Relaxed structures from a DFT study of interstitial C in NbO2 (I41/a)

They can include metastable forms and reference structures, such as a clean host or a free molecule. Learned potentials proposed many of the starting structures, and made any amorphous part.

A periodic cell (CNb32O64, charge +2), relaxed in r2SCAN with forces of up to 0.15 eV/Å left:
97
Lattice="-6.8629 -6.8629 -2.9952 -6.8629 6.8629 -2.9952 0 0 -11.981" pbc="T T T"
Nb -12.012 -1.637 -16.594
O -11.97 0.382 -16.495
O -7.056 -5.141 -14.971
O -10.658 -1.827 -14.995
O -9.88 1.825 -15.047
Nb -8.711 -1.735 -14.795
Nb -11.987 1.714 -14.828
O -7.229 1.741 -14.714
Nb -5.184 -1.678 -13.598
C -12.648 0.18 -13.597
O -5.1 3.168 -13.572
O -5.17 -3.756 -13.523
O -8.588 -0.172 -13.484
O -11.21 0.266 -13.476
O -5.192 0.293 -13.499
O -8.569 3.801 -13.507
O -8.653 -3.257 -13.387
Nb -8.837 1.895 -13.412
Nb -8.473 -1.695 -12.125
Nb -1.86 -1.666 -12.118
Nb -12.095 1.625 -12.075
Nb -5.345 1.872 -12.121
O -6.506 4.936 -12.071
O -7.219 -5.008 -12.025
O -3.796 -1.743 -11.979
O -7.274 1.697 -12.001
O -3.282 1.716 -11.985
O -10.502 -1.817 -11.884
O -6.53 -1.759 -11.937
O -10.03 1.846 -11.867
Nb -8.427 5.163 -11.806
O -5.142 0.356 -10.738
Nb -1.735 1.605 -10.681
Nb -8.497 -4.985 -10.575
O -8.531 3.596 -10.581
O -5.198 -3.686 -10.456
O -8.65 -0.323 -10.536
O -12.077 0.203 -10.505
O -5.217 2.986 -10.514
O -8.655 -3.083 -10.412
O -1.707 -0.331 -10.426
Nb -5.152 -1.602 -10.294
Nb -8.626 1.609 -10.299
Nb -5.172 5.068 -10.296
O -6.756 -1.667 -9.052
O -3.557 -1.769 -9.026
O -10.68 -1.634 -8.989
Nb -5.071 1.329 -8.988
O -10.194 1.715 -8.958
O -7.032 1.655 -8.974
O -7.343 -5.074 -8.939
O -3.125 1.655 -8.943
O -6.697 4.879 -8.857
Nb -8.715 -1.656 -8.807
Nb -5.145 -1.634 -7.69
Nb -8.608 1.865 -7.693
Nb -5.148 4.88 -7.587
O -5.287 -3.715 -7.537
O -8.638 -3.216 -7.46
O -12.046 0.422 -7.483
O -5.086 2.959 -7.483
O -1.734 -0.188 -7.403
O -8.612 -0.138 -7.383
O -8.641 3.775 -7.384
Nb -11.988 -1.586 -7.315
O -5.086 0.315 -7.269
Nb -5.313 -5.174 -6.241
O -7.177 1.736 -6.17
Nb -1.831 -1.775 -6.115
Nb -8.426 -1.699 -6.131
O -7.266 -5.164 -6.011
O -3.776 -1.889 -6.006
O -6.494 -1.714 -5.967
O -3.108 1.732 -5.968
Nb -11.794 1.774 -5.983
O -6.495 5.19 -5.993
O -10.471 -1.568 -5.911
O -9.881 1.742 -5.905
Nb -8.435 5.15 -5.812
Nb -5.236 1.723 -5.744
O -8.632 -3.073 -4.555
O -5.173 -3.852 -4.523
O -1.722 -0.36 -4.518
O -5.061 0.118 -4.507
Nb -8.211 1.607 -4.479
O -5.145 3.327 -4.477
O -8.518 -0.291 -4.41
Nb -1.922 1.58 -4.43
O -8.465 3.633 -4.437
Nb -8.606 -4.989 -4.314
Nb -5.128 -1.82 -4.349
Nb -5.282 1.706 -3.161
O -6.693 -1.835 -3.07
O -3.628 -1.791 -2.973
O -3.193 1.709 -2.968
O -6.672 5.278 -2.934
O -1.767 -0.153 -1.567

A periodic cell (CNb32O64, charge +4), relaxed in r2SCAN with forces of up to 0.23 eV/Å left:
97
Lattice="-6.8629 -6.8629 -2.9952 -6.8629 6.8629 -2.9952 0 0 -11.981" pbc="T T T"
O -11.924 0.322 -16.443
O -9.832 1.603 -15.101
O -7.042 -5.167 -15.004
O -10.59 -1.682 -14.949
Nb -8.655 -1.73 -14.878
O -6.61 5.307 -14.81
O -7.249 1.782 -14.741
O -11.992 0.276 -13.591
O -5.194 0.319 -13.576
O -5.106 -3.711 -13.537
O -8.602 -3.274 -13.482
O -8.538 -0.183 -13.542
O -5.177 3.116 -13.452
O -8.576 3.807 -13.509
Nb -5.074 5.041 -13.54
Nb -5.119 -1.601 -13.378
Nb -8.911 1.888 -13.418
Nb -12.004 -1.675 -13.259
Nb -8.544 -1.712 -12.22
Nb -1.663 -1.662 -12.195
O -7.146 -5.218 -12.062
O -7.273 1.701 -12.059
O -3.286 1.681 -12.054
O -3.606 -1.55 -11.964
Nb -12.054 1.666 -12.043
Nb -5.073 -5.034 -11.912
O -6.605 -1.753 -11.949
O -10.471 -1.664 -11.855
Nb -5.329 1.68 -11.87
Nb -8.431 5.154 -11.869
O -6.505 5.194 -11.942
O -9.974 1.405 -11.841
Nb -1.719 1.561 -10.673
Nb -8.462 -5.035 -10.614
Nb -5.096 -1.75 -10.631
O -8.42 -0.393 -10.568
O -5.117 3.252 -10.633
O -8.629 3.57 -10.605
O -5.886 -3.77 -10.422
O -8.555 -3.092 -10.406
O -1.772 -0.35 -10.425
O -12.065 0.32 -10.379
O -5.067 0.251 -10.369
C -4.421 -3.714 -10.309
Nb -8.547 1.549 -10.306
Nb -5.058 1.82 -9.124
O -10.143 1.711 -9.022
O -7.29 -5.312 -8.94
O -10.569 -1.567 -8.928
Nb -8.646 -1.631 -8.936
O -6.5 -1.628 -8.912
O -6.999 1.798 -8.911
O -3.072 1.776 -8.922
O -6.707 5.13 -8.892
O -3.706 -1.612 -8.848
Nb -8.588 1.763 -7.702
O -8.516 -3.2 -7.558
Nb -5.111 -1.498 -7.569
Nb -5.146 5.08 -7.575
O -5.214 -3.762 -7.525
O -12.008 0.415 -7.473
O -5.09 0.409 -7.456
O -8.612 3.745 -7.482
O -1.781 -0.214 -7.435
O -5.058 3.155 -7.408
Nb -11.964 -1.59 -7.275
O -8.479 -0.223 -7.335
Nb -1.817 -1.799 -6.172
O -7.143 1.778 -6.183
O -7.276 -5.128 -6.063
Nb -5.289 -5.068 -6.079
Nb -8.417 -1.792 -6.137
O -6.42 -1.784 -5.975
O -3.822 -1.831 -5.988
O -9.853 1.694 -5.952
O -3.075 1.754 -6.01
O -6.491 5.202 -5.954
O -10.415 -1.645 -5.898
Nb -11.767 1.659 -5.862
Nb -8.414 5.092 -5.904
Nb -5.194 1.758 -5.775
O -5.127 -3.844 -4.477
O -8.543 -3.102 -4.55
O -8.38 -0.351 -4.507
O -1.833 -0.4 -4.51
O -5.084 0.127 -4.512
Nb -1.897 1.538 -4.471
Nb -8.159 1.576 -4.499
O -5.119 3.359 -4.549
O -8.512 3.599 -4.484
Nb -8.595 -5.074 -4.327
Nb -5.092 -1.795 -4.302
Nb -5.268 1.751 -3.164
O -6.555 -1.814 -3.008
O -3.676 -1.811 -2.958
O -3.163 1.786 -2.996
O -1.718 -0.182 -1.682

A periodic cell (CNb32O64), relaxed in r2SCAN with forces of up to 0.17 eV/Å left:
97
Lattice="-6.8629 -6.8629 -2.9952 -6.8629 6.8629 -2.9952 0 0 -11.981" pbc="T T T"
O -11.827 0.294 -16.549
O -7.052 -5.094 -14.996
O -10.711 -1.649 -15.042
O -10.084 1.796 -15.014
O -7.025 1.676 -14.93
Nb -8.768 -1.806 -14.811
Nb -5.146 -1.551 -13.659
Nb -8.586 1.725 -13.66
O -8.556 -3.372 -13.485
O -11.957 0.356 -13.542
O -5.21 3.165 -13.532
O -8.668 3.747 -13.472
O -5.276 -3.568 -13.408
O -8.571 -0.248 -13.407
O -5.121 0.383 -13.407
Nb -5.495 5.209 -13.385
C -7.387 6.313 -13.429
Nb -11.991 -1.568 -13.265
O -3.708 -1.925 -12.195
Nb -5.271 -5.082 -12.117
Nb -8.377 -1.828 -12.141
O -9.963 1.702 -12.03
O -3.205 1.685 -11.993
O -7.222 1.8 -12.01
O -7.215 -5.179 -11.905
O -10.401 -1.765 -11.926
O -6.429 -1.71 -11.916
Nb -1.623 -1.616 -11.916
Nb -5.28 1.804 -11.855
Nb -11.913 1.714 -11.839
O -6.543 4.871 -11.724
Nb -4.776 -1.731 -10.561
O -8.638 3.732 -10.599
O -5.099 -3.728 -10.493
O -2.823 -0.561 -10.502
O -8.523 -0.3 -10.501
O -11.997 0.15 -10.452
O -5.244 0.243 -10.514
Nb -1.68 1.207 -10.529
O -4.911 3.263 -10.51
O -8.536 -3.134 -10.407
Nb -8.603 1.634 -10.373
Nb -8.583 -5.056 -10.311
O -6.463 -1.694 -9.219
O -7.045 -5.285 -9.064
O -10.52 -1.686 -9.07
Nb -5.011 1.744 -9.144
Nb -1.763 -1.623 -9.011
O -10.168 1.776 -8.989
O -7.016 1.807 -8.996
O -6.678 5.049 -8.961
O -3.048 1.579 -8.915
O -3.907 -1.833 -8.809
Nb -8.437 -1.672 -8.806
Nb -8.583 1.798 -7.718
Nb -5.097 4.987 -7.672
O -8.545 -3.316 -7.572
O -5.333 -3.614 -7.49
Nb -11.698 -1.559 -7.515
Nb -5.554 -1.593 -7.469
O -5.217 0.306 -7.506
O -11.948 0.378 -7.455
O -1.762 -0.402 -7.443
O -8.672 -0.111 -7.405
O -5.094 3.05 -7.443
O -8.539 3.744 -7.347
Nb -5.294 -5.163 -6.18
Nb -8.544 -1.736 -6.177
O -7.195 1.742 -6.051
Nb -1.944 -1.904 -5.996
O -3.863 -1.784 -6.015
O -3.239 1.599 -6.032
O -9.927 1.896 -5.986
Nb -8.368 5.157 -5.951
O -6.411 5.205 -5.97
O -7.265 -5.272 -5.908
O -10.642 -1.704 -5.916
Nb -11.857 1.832 -5.868
O -6.592 -1.701 -5.78
Nb -5.267 1.695 -5.807
O -5.196 -3.78 -4.569
O -1.662 -0.401 -4.635
Nb -1.719 1.585 -4.571
O -8.645 -3.135 -4.511
O -8.627 -0.301 -4.528
O -5.133 0.166 -4.518
O -4.994 3.25 -4.534
O -8.407 3.775 -4.501
Nb -8.536 1.61 -4.397
Nb -8.571 -5.074 -4.274
Nb -5.163 -1.845 -4.267
O -6.403 5.049 -3.231
Nb -5.01 1.755 -3.116
O -6.739 -1.692 -3.019
O -3.565 -1.685 -3.001
O -3.05 1.602 -2.934
O -1.741 -0.323 -1.501

A periodic cell (CNb32O64, charge +1, atomic moments summing to 0.9 μB), relaxed in r2SCAN with forces of up to 0.15 eV/Å left:
97
Lattice="-6.8629 -6.8629 -2.9952 -6.8629 6.8629 -2.9952 0 0 -11.981" pbc="T T T"
Nb -11.84 -1.827 -16.598
O -11.913 0.3 -16.552
Nb -12.118 1.582 -15.075
Nb -8.443 5.189 -15.086
O -10.66 -1.763 -14.961
O -10.043 1.677 -14.984
Nb -8.66 -1.961 -14.909
O -6.963 -4.994 -14.828
O -7.001 1.657 -14.831
Nb -8.601 -5.117 -13.61
Nb -5.112 -1.693 -13.574
Nb -8.562 1.805 -13.614
O -8.626 -0.354 -13.541
O -11.907 0.306 -13.499
O -5.094 0.265 -13.456
O -5.148 3.127 -13.463
O -8.587 3.778 -13.465
O -5.055 -3.699 -13.227
O -8.639 -3.152 -13.196
O -7.221 1.556 -12.06
O -6.413 5.323 -12.082
O -10.646 -1.702 -12.037
O -6.603 -1.722 -12.014
O -3.583 -1.667 -11.999
Nb -8.655 -1.56 -11.977
O -9.92 1.599 -12.043
O -3.284 1.699 -12.021
O -7.192 -5.191 -11.926
Nb -5.279 1.665 -11.853
Nb -11.885 1.685 -11.839
Nb -5.065 -1.889 -10.729
O -11.967 0.135 -10.561
O -9.467 3.73 -10.589
C -7.993 3.777 -10.635
O -5.099 -3.818 -10.489
O -8.586 -3.079 -10.451
O -8.531 -0.305 -10.46
O -1.648 -0.268 -10.46
O -5.186 0.156 -10.502
O -5.102 3.229 -10.481
Nb -5.411 5.21 -10.439
Nb -8.58 -5.022 -10.318
Nb -8.587 1.782 -10.35
O -6.438 -1.743 -9.221
Nb -5.031 1.659 -9.155
O -7.034 -5.238 -9.072
O -3.879 -1.591 -9.095
Nb -8.745 4.972 -9.021
O -10.419 -1.692 -8.946
Nb -1.868 -1.64 -8.943
O -7.029 1.626 -8.922
O -3.089 1.629 -8.911
O -10.139 1.662 -8.925
O -6.496 5.18 -8.902
Nb -8.364 -1.676 -8.779
Nb -8.571 1.844 -7.662
Nb -11.953 -1.551 -7.6
O -5.201 -3.612 -7.514
O -8.502 -3.306 -7.536
Nb -5.433 -1.584 -7.49
O -5.123 3.062 -7.524
O -1.749 -0.321 -7.441
O -8.601 -0.092 -7.412
O -5.174 0.319 -7.421
O -11.999 0.393 -7.407
O -8.536 3.822 -7.387
Nb -5.012 4.979 -7.332
Nb -5.255 -5.187 -6.219
Nb -8.393 -1.708 -6.23
O -6.541 5.174 -6.095
O -10.498 -1.674 -6.027
O -3.239 1.7 -6.019
O -7.186 1.763 -6.03
O -7.201 -5.17 -5.917
O -3.868 -1.681 -5.924
O -9.891 1.842 -5.897
O -6.478 -1.734 -5.775
Nb -5.24 1.732 -5.788
Nb -8.476 5.174 -5.736
O -5.122 -3.804 -4.638
O -8.652 -3.048 -4.637
O -1.679 -0.387 -4.559
O -5.181 0.165 -4.475
Nb -1.697 1.554 -4.544
O -8.548 -0.404 -4.419
Nb -8.487 1.525 -4.369
O -5.131 3.299 -4.376
O -8.411 3.62 -4.404
Nb -5.099 -1.848 -4.257
Nb -8.541 -4.982 -4.242
Nb -5.003 1.693 -3.126
Nb -4.978 -4.956 -2.987
O -6.694 -1.856 -2.954
O -3.542 -1.701 -3.005
O -3.048 1.676 -2.909
O -6.463 5.21 -2.906
O -1.595 -0.132 -1.439

A periodic cell (CNb32O64, charge +3, atomic moments summing to 0.9 μB), relaxed in r2SCAN with forces of up to 0.20 eV/Å left:
97
Lattice="-6.8629 -6.8629 -2.9952 -6.8629 6.8629 -2.9952 0 0 -11.981" pbc="T T T"
O -11.97 0.403 -16.533
Nb -12.026 -1.581 -16.39
O -10.541 -1.783 -15.08
O -7.042 -5.069 -14.97
O -9.857 1.773 -14.999
Nb -11.937 1.618 -14.825
Nb -8.591 -1.737 -14.745
O -7.216 1.712 -14.697
Nb -5.147 -1.81 -13.639
O -5.117 3.231 -13.599
O -5.182 0.239 -13.512
O -8.574 3.809 -13.51
O -8.667 -3.278 -13.372
O -8.591 -0.191 -13.434
C -12.654 0.135 -13.446
O -11.218 0.218 -13.381
Nb -8.792 1.89 -13.358
O -5.169 -3.79 -13.346
Nb -5.304 1.775 -12.248
Nb -8.473 -1.727 -12.079
O -6.623 4.898 -12.114
O -7.195 -5.059 -12.015
O -10.616 -1.893 -11.955
O -6.552 -1.755 -11.975
O -3.746 -1.693 -12.02
Nb -1.826 -1.637 -12.042
O -7.258 1.716 -11.964
O -3.289 1.737 -11.972
O -10.036 1.874 -11.86
Nb -8.533 5.153 -11.725
O -5.156 0.341 -10.764
Nb -1.727 1.589 -10.676
Nb -8.518 -5.007 -10.62
Nb -5.153 5.009 -10.605
O -5.178 -3.7 -10.519
O -8.74 -0.36 -10.544
O -12.078 0.191 -10.543
O -5.233 2.95 -10.5
O -8.553 3.589 -10.468
O -8.673 -3.081 -10.379
O -1.646 -0.344 -10.374
Nb -5.17 -1.628 -10.322
Nb -8.637 1.579 -10.292
Nb -5.243 -5.202 -9.073
O -3.58 -1.747 -9.07
O -6.773 -1.628 -9.056
Nb -5.11 1.368 -9.055
O -10.709 -1.64 -8.994
O -10.202 1.722 -8.978
O -7.359 -5.022 -8.921
O -7.066 1.591 -8.925
O -3.132 1.629 -8.926
O -6.59 4.9 -8.898
Nb -8.692 -1.656 -8.799
Nb -5.148 -1.601 -7.703
Nb -8.65 1.818 -7.679
Nb -5.146 4.895 -7.619
O -5.283 -3.678 -7.54
O -12.034 0.452 -7.502
O -5.118 2.98 -7.473
O -8.695 -3.188 -7.412
Nb -11.977 -1.531 -7.383
O -8.583 3.764 -7.396
O -8.691 -0.162 -7.313
O -1.704 -0.175 -7.346
O -5.118 0.354 -7.305
Nb -5.348 -5.175 -6.272
Nb -1.814 -1.757 -6.058
Nb -8.431 -1.705 -6.059
O -7.218 1.736 -6.144
O -7.28 -5.128 -6.02
O -3.753 -1.81 -6.039
O -6.517 -1.708 -6.005
O -10.612 -1.61 -6.005
O -3.132 1.724 -5.979
O -6.451 5.151 -5.991
O -9.904 1.816 -5.875
Nb -8.448 5.129 -5.795
Nb -5.27 1.733 -5.747
O -5.18 -3.823 -4.669
O -8.618 -3.076 -4.524
O -1.673 -0.355 -4.452
O -5.07 0.133 -4.513
Nb -1.93 1.588 -4.483
O -5.128 3.324 -4.493
Nb -5.089 -1.832 -4.357
O -8.552 -0.301 -4.428
Nb -8.23 1.609 -4.442
O -8.441 3.651 -4.384
Nb -8.608 -5.02 -4.323
O -6.666 -1.769 -3.1
Nb -5.259 1.721 -3.136
Nb -4.957 -4.922 -3.025
O -3.562 -1.742 -2.982
O -3.17 1.7 -2.959
O -6.548 5.281 -3.039
O -1.665 -0.16 -1.586

A periodic cell (CNb32O64, charge +6), relaxed in r2SCAN with forces of up to 0.20 eV/Å left:
97
Lattice="-6.8629 -6.8629 -2.9952 -6.8629 6.8629 -2.9952 0 0 -11.981" pbc="T T T"
O -11.963 0.066 -16.54
Nb -8.565 5.093 -15.151
O -10.513 -1.953 -14.973
O -10.037 1.594 -14.973
Nb -8.429 -1.934 -14.918
O -7.26 1.589 -14.92
O -6.551 4.987 -14.807
O -8.838 -0.479 -13.707
O -5.037 -3.614 -13.506
Nb -11.955 -1.514 -13.476
Nb -8.659 1.798 -13.509
O -5.106 2.968 -13.512
O -8.623 3.767 -13.486
Nb -8.218 -5.26 -13.447
O -8.347 -3.036 -13.385
Nb -4.862 -1.671 -13.425
O -11.986 0.414 -13.415
O -5.087 0.391 -13.448
Nb -5.096 5.006 -13.299
Nb -5.218 -5.199 -12.206
O -6.41 -1.74 -12.033
O -10.472 -1.645 -12.02
C -7.595 0.739 -12.049
O -6.563 5.062 -11.994
Nb -8.343 -1.268 -11.929
O -2.942 1.82 -11.923
O -9.997 1.935 -11.928
O -7.023 2.007 -11.903
O -7.174 -5.103 -11.76
O -3.746 -1.633 -11.835
Nb -4.838 1.741 -11.835
O -5.086 -3.78 -10.684
Nb -11.937 -1.583 -10.694
O -8.594 -2.959 -10.592
O -1.549 -0.277 -10.499
O -5.134 0.279 -10.521
O -11.991 0.411 -10.474
O -5.125 3.2 -10.488
Nb -8.491 1.627 -10.364
O -8.624 3.674 -10.399
Nb -8.613 -4.923 -10.302
Nb -5.206 -1.84 -10.268
O -8.994 -0.407 -10.272
O -2.994 1.776 -9.063
O -7.065 -5.003 -8.982
Nb -5.083 -4.8 -8.972
O -6.814 -1.722 -8.998
O -3.634 -1.664 -9.04
O -7.109 1.638 -9.012
O -10.009 1.686 -8.967
Nb -4.941 1.74 -9.023
O -6.588 5.247 -8.972
O -10.833 -1.844 -8.912
Nb -8.824 -1.842 -8.829
Nb -1.708 -1.7 -8.795
Nb -11.946 1.591 -8.824
Nb -5.221 -1.84 -7.651
O -8.692 -0.269 -7.555
O -5.107 0.213 -7.573
O -5.172 3.237 -7.562
O -1.719 -0.109 -7.519
O -8.604 3.742 -7.53
O -12.148 0.169 -7.44
Nb -8.589 1.814 -7.374
O -8.632 -3.248 -7.286
O -5.161 -3.787 -7.221
Nb -5.212 1.705 -6.283
O -6.576 5.129 -6.18
O -10.766 -1.818 -6.063
Nb -8.824 -1.673 -6.092
Nb -1.756 -1.63 -6.093
O -10.143 1.62 -6.061
O -7.135 -5.174 -6.018
O -6.673 -1.657 -6.004
O -3.769 -1.635 -5.968
O -7.134 1.598 -5.911
O -3.297 1.747 -5.928
Nb -8.592 5.095 -5.8
Nb -5.251 -1.776 -4.683
Nb -8.698 1.536 -4.647
Nb -1.74 1.608 -4.629
O -5.157 -3.739 -4.489
O -8.627 -3.093 -4.527
O -5.196 0.325 -4.53
O -5.324 3.031 -4.484
Nb -5.555 5.045 -4.514
O -8.627 -0.45 -4.436
O -1.74 -0.328 -4.387
O -8.642 3.476 -4.4
O -7.254 -5.033 -3.203
O -3.795 -1.656 -3.117
Nb -5.276 1.62 -3.097
O -6.426 -1.67 -3
O -3.24 1.705 -3.048
Nb -5.3 -5.192 -2.831
Nb -1.76 1.74 -1.766
O -1.777 -0.152 -1.435

A periodic cell (CNb32O64, charge +6), relaxed in r2SCAN with forces of up to 0.26 eV/Å left:
97
Lattice="-6.8629 -6.8629 -2.9952 -6.8629 6.8629 -2.9952 0 0 -11.981" pbc="T T T"
O -11.992 0.117 -16.41
O -10.601 -1.795 -15.007
O -7.113 1.811 -14.962
O -10.024 1.769 -14.943
Nb -8.503 -1.698 -14.782
Nb -5.197 5.003 -13.675
Nb -8.57 1.838 -13.641
Nb -5.531 -1.641 -13.514
Nb -11.777 -1.492 -13.489
O -8.519 3.865 -13.463
O -5.245 -3.606 -13.438
O -8.515 -3.332 -13.429
O -8.608 -0.083 -13.411
O -5.234 0.307 -13.406
O -11.853 0.41 -13.405
O -5.159 3.027 -13.403
Nb -5.23 -5.17 -12.161
Nb -8.496 -1.715 -12.181
Nb -1.975 -1.665 -12.077
O -10.629 -1.791 -11.963
O -3.878 -1.649 -11.965
O -3.221 1.623 -11.983
O -7.247 1.766 -11.969
O -9.869 1.919 -11.957
O -7.167 -5.244 -11.937
Nb -5.26 1.716 -11.876
Nb -8.412 5.138 -11.854
O -6.38 5.098 -11.934
O -6.525 -1.685 -11.792
O -5.107 -3.744 -10.638
O -8.594 -3.109 -10.554
O -11.879 0.443 -10.576
Nb -1.648 1.611 -10.626
O -1.61 -0.407 -10.5
O -8.612 -0.347 -10.501
O -8.484 3.789 -10.463
Nb -8.496 -5.019 -10.366
O -5.202 0.347 -10.433
O -5.117 3.023 -10.436
Nb -8.563 1.558 -10.346
Nb -5.117 -1.781 -10.239
O -10.6 -1.728 -9.13
O -6.458 5.207 -9.078
O -6.962 -5.07 -8.963
Nb -4.98 -4.789 -8.955
O -6.704 -1.766 -9.013
O -3.523 -1.651 -8.981
O -3.059 1.608 -9.008
O -9.948 1.702 -9.03
O -7.189 1.738 -8.999
Nb -12.145 1.501 -8.947
Nb -8.465 5.201 -8.893
Nb -8.642 -1.795 -8.838
Nb -4.977 1.722 -8.817
Nb -8.572 -5.133 -7.676
Nb -5.112 -1.785 -7.619
Nb -12.03 -1.689 -7.558
O -8.621 -0.214 -7.585
O -8.75 3.683 -7.647
O -1.574 -0.293 -7.515
O -5.209 0.273 -7.504
O -5.077 3.093 -7.513
O -11.745 0.353 -7.426
Nb -5.264 5.2 -7.384
O -8.655 -3.211 -7.295
Nb -8.582 1.756 -7.322
O -5.065 -3.775 -7.217
Nb -8.542 -1.634 -6.064
O -3.628 -1.616 -6.067
O -3.194 1.604 -6.142
O -7.198 -5.153 -6.006
O -6.562 -1.7 -5.984
O -7.068 1.746 -6.026
O -10.062 1.776 -6.001
O -10.562 -1.736 -5.91
C -6.671 4.558 -5.935
O -6.607 6.013 -5.931
Nb -5.107 1.636 -5.776
Nb -12.033 1.68 -5.789
Nb -5.026 -1.913 -4.675
Nb -8.568 1.676 -4.564
O -5.155 -3.849 -4.505
O -8.588 -3.084 -4.489
Nb -8.633 -5.001 -4.405
O -8.604 -0.269 -4.398
O -1.815 -0.231 -4.428
O -5.156 0.122 -4.413
O -4.931 3.151 -4.437
O -8.757 3.718 -4.353
O -7.085 -5.307 -3.198
O -6.534 -1.756 -3.235
Nb -1.813 -1.741 -3.069
Nb -5.025 1.642 -3.103
O -3.89 -1.831 -3.01
O -3.097 1.649 -2.962
O -6.621 5.144 -3.035
O -1.855 -0.321 -1.489

A periodic cell (CNb32O64, charge +6), relaxed in r2SCAN with forces of up to 0.21 eV/Å left:
97
Lattice="-6.8629 -6.8629 -2.9952 -6.8629 6.8629 -2.9952 0 0 -11.981" pbc="T T T"
O -11.927 0.335 -16.448
O -9.821 1.593 -15.102
O -7.054 -5.135 -15.003
O -10.575 -1.679 -14.959
Nb -8.638 -1.704 -14.87
O -6.61 5.318 -14.78
O -7.248 1.786 -14.724
O -5.101 -3.717 -13.55
O -12.01 0.286 -13.598
O -5.179 0.319 -13.579
O -8.596 -3.226 -13.456
O -8.535 -0.173 -13.535
O -8.574 3.832 -13.506
Nb -5.072 5.039 -13.536
Nb -5.123 -1.608 -13.381
Nb -8.915 1.91 -13.414
O -5.17 3.119 -13.449
Nb -11.995 -1.671 -13.272
Nb -8.533 -1.677 -12.206
Nb -1.655 -1.639 -12.185
O -7.282 1.696 -12.06
O -7.137 -5.205 -12.048
O -3.6 -1.539 -11.974
Nb -12.032 1.661 -12.036
O -3.279 1.711 -12.046
Nb -5.049 -5.026 -11.915
O -6.601 -1.714 -11.923
Nb -5.334 1.674 -11.876
Nb -8.438 5.171 -11.906
O -6.513 5.203 -11.945
O -10.461 -1.65 -11.849
O -9.964 1.351 -11.845
Nb -1.72 1.602 -10.655
O -8.646 3.576 -10.675
Nb -8.47 -5.154 -10.627
Nb -5.074 -1.746 -10.625
O -5.135 3.25 -10.64
O -5.843 -3.775 -10.42
O -8.541 -3.119 -10.447
O -8.42 -0.373 -10.425
O -1.771 -0.317 -10.432
O -12.067 0.315 -10.372
O -5.059 0.261 -10.368
C -4.385 -3.713 -10.298
Nb -8.554 1.614 -10.323
Nb -8.686 -1.777 -9.053
Nb -5.077 1.829 -9.122
Nb -8.689 5.003 -9.149
O -10.119 1.654 -9.006
O -7.294 -5.26 -8.924
O -6.481 -1.681 -8.927
O -10.585 -1.627 -8.934
O -7.024 1.734 -8.896
O -3.084 1.773 -8.913
O -6.719 5.11 -8.909
O -3.695 -1.585 -8.843
Nb -8.599 1.742 -7.668
Nb -5.134 -1.499 -7.58
Nb -5.157 5.072 -7.595
O -5.175 -3.769 -7.511
O -8.528 -3.031 -7.495
O -8.493 -0.37 -7.499
O -12.04 0.416 -7.479
O -5.08 0.407 -7.454
O -8.603 3.702 -7.465
O -1.77 -0.244 -7.385
O -5.08 3.14 -7.411
Nb -12.005 -1.599 -7.289
O -7.151 1.702 -6.177
O -7.286 -5.093 -6.071
Nb -5.303 -5.076 -6.08
O -6.423 -1.755 -5.972
O -3.811 -1.846 -5.986
Nb -8.422 -1.734 -5.988
O -9.842 1.657 -5.952
O -3.062 1.803 -5.993
O -6.51 5.203 -5.998
O -10.442 -1.606 -5.944
Nb -11.772 1.653 -5.874
Nb -8.426 5.092 -5.888
Nb -5.188 1.748 -5.776
O -8.541 -3.095 -4.565
O -5.153 3.358 -4.56
O -5.11 -3.845 -4.489
O -1.856 -0.406 -4.521
O -8.399 -0.322 -4.526
O -5.064 0.13 -4.507
Nb -1.878 1.498 -4.476
Nb -8.151 1.642 -4.477
O -8.512 3.609 -4.469
Nb -8.601 -5.094 -4.323
Nb -5.077 -1.798 -4.307
Nb -5.255 1.752 -3.159
O -6.559 -1.807 -3.025
O -3.668 -1.819 -2.961
O -3.146 1.82 -3.011
O -1.711 -0.168 -1.69
